Simulation summary

[PBEsol] Cu2CdSiS4 in I-42m: directional harmonic mean hole mass ⟨1/m_h*⟩⁻¹ = 0.491 m₀, Voigt–Reuss–Hill shear modulus = 30.98 GPa, VRH Young's modulus = 82.95 GPa, second-order elastic constant C11 = 115.0 GPa, second-order elastic constant C12 = 77.50 GPa, second-order elastic constant C13 = 70.99 GPa
[PBEsol+SOC] Sc4IrPd3 in P4/mmm (remark: doubtful): DOS near E_F (about ±0.2 eV) = 0.580 states/eV per atom
[r²SCAN] NbTaCN in P31m: crystal density = 10.54 g/cm3, mean nearest-neighbour distance = 2.101 Å, lattice constant a = 5.264 Å, cell parameter along the c axis = 5.906 Å, first-shell ⟨d⟩ at the Nb site = 2.181 Å
[HSE06] CaCdO2 in P3121, at the lattice parameters of SrCdO2: theoretical energy band gap = 2.6 eV [observed: unstrained Cd0.5Ca0.5O (alloy, Fm-3m): optical gap = 2.83 eV]